First-principles data

orthorhombic LiCa2Mg3Au6 (Cmmm) was studied in hybrid DFT (HSE06), where its formation energy from the elements equals -0.59 eV atom⁻¹. Pd4CuGaP (P4/mmm) was studied in DFT (r2SCAN), where its formation energy from the elements equals -0.49 eV atom⁻¹. Within PET-OMat-S (machine-learned potential), orthorhombic SrCaRu2P2 (Imma) is found to have a formation energy from the elements of -0.85 eV atom⁻¹. monoclinic HgCdSn2Se4 (C2/m) was studied in hybrid DFT (HSE06) (remark: doubtful: it includes the strain energy of another functional's geometry), where its formation energy from the elements equals -0.37 eV atom⁻¹. tetragonal LaCuS2 (P-42_1m) was studied in optB88-vdW, where its formation energy from the elements equals -1.56 eV atom⁻¹. rhombohedral IrGe (R-3m) was studied in AM05, where its formation energy from the elements equals -0.09 eV atom⁻¹. Measurements on IrGe (Pnma) find a formation enthalpy of -66.2 kJ/mol (by direct synthesis calorimetry). Within LAK, rhombohedral Ti2GaN (R3m) (remark: doubtful: it includes the strain energy of another functional's geometry) is found to have a formation energy from the elements of -1.20 eV atom⁻¹. Cd3SSe2 (Cmc21) was studied in PET-OMat-S+D3(BJ) (machine-learned potential), where its formation energy from the elements equals -0.59 eV atom⁻¹. Within rev-vdW-DF2, Hf2S2SeTe (P3m1) is found to have a formation energy from the elements of -1.45 eV atom⁻¹. Within DFT (r2SCAN), TaNbC (Fmmm) is found to have a formation energy from the elements of -0.21 eV atom⁻¹. tetragonal Ti2As (P4/nmm) was studied in DFT (r2SCAN), where its formation energy from the elements equals -0.94 eV atom⁻¹. trigonal Ca2Au2PSb (P3m1) was studied in SevenNet-l3i5 (machine-learned potential), where its formation energy from the elements equals -0.83 eV atom⁻¹. Within r²SCAN+D3(BJ)-ATM+SOC, RaAlInBr6 (R3) is found to have a formation energy from the elements of -1.63 eV atom⁻¹. Within r²SCAN-L, trigonal NiPtAs2 (P-3m1) is found to have a formation energy from the elements of -0.24 eV atom⁻¹. orthorhombic Hf4Nb4ZnIn (Cmmm) was studied in r²SCAN+rVV10, where its formation energy from the elements equals -0.13 eV atom⁻¹. hexagonal ZrNiCuAl (P-6m2) was studied in DFT (r2SCAN), where its formation energy from the elements equals -0.52 eV atom⁻¹. Zn3Al (R-3m) was studied in hybrid DFT (HSE06), where its formation energy from the elements equals 0.03 eV atom⁻¹. tetragonal Bi3O4I (P4/mmm) was studied in BEEF-vdW, where its formation energy from the elements equals -1.24 eV atom⁻¹. cubic Dy2CuAu (Fm-3m) was studied in DFT-PBEsol, where its formation energy from the elements equals -0.49 eV atom⁻¹. Within DFT-PBEsol, monoclinic Cd3Sc3As3SeS2 (Cm) is found to have a formation energy from the elements of -0.75 eV atom⁻¹. trigonal AlLaNi2As2 (P-3m1) was studied in SevenNet-0 (machine-learned potential), where its formation energy from the elements equals -0.73 eV atom⁻¹. Within PET-MAD-S 1.6 (machine-learned potential), CdHgZn6Se8 (P3m1) is found to have a formation energy from the elements of -0.76 eV atom⁻¹. Within vdW-DF, rhombohedral LaInTe2 (R3m) is found to have a formation energy from the elements of -1.17 eV atom⁻¹. Within r²SCAN+rVV10, hexagonal ZnPbSSe (P-6m2) is found to have a formation energy from the elements of -0.59 eV atom⁻¹. rhombohedral InGa3AlSb5 (R3m) was studied in vdW-DF-cx, where its formation energy from the elements equals -0.07 eV atom⁻¹. trigonal Cd3HgZn2Te6 (P3m1) was studied in DFT-PBEsol, where its formation energy from the elements equals -0.33 eV atom⁻¹. Within DFT-PBEsol, La3AlC (Pm-3m) is found to have a formation energy from the elements of -0.17 eV atom⁻¹. tetragonal Na4GaI5 (I4/m) was studied in hybrid DFT (HSE06) (remark: doubtful: it includes the strain energy of another functional's geometry), where its formation energy from the elements equals -1.26 eV atom⁻¹. δ-AuSn was studied in DFT (r2SCAN), where its formation energy from the elements equals -0.13 eV atom⁻¹. As measured, AuSn (P63/mmc) has a formation enthalpy of -30.5 kJ/mol (hexagonal, 298 K). rhombohedral Ag2PbCdCl6 (R3) was studied in hybrid DFT (HSE06), where its formation energy from the elements equals -0.97 eV atom⁻¹. Within optB86b-vdW, tetragonal NiIn2 (I4/mcm) is found to have a formation energy from the elements of -0.13 eV atom⁻¹. Within hybrid DFT (HSE06), hexagonal Au3Ag2In (P-6m2) (remark: doubtful: it includes the strain energy of another functional's geometry) is found to have a formation energy from the elements of 0.02 eV atom⁻¹.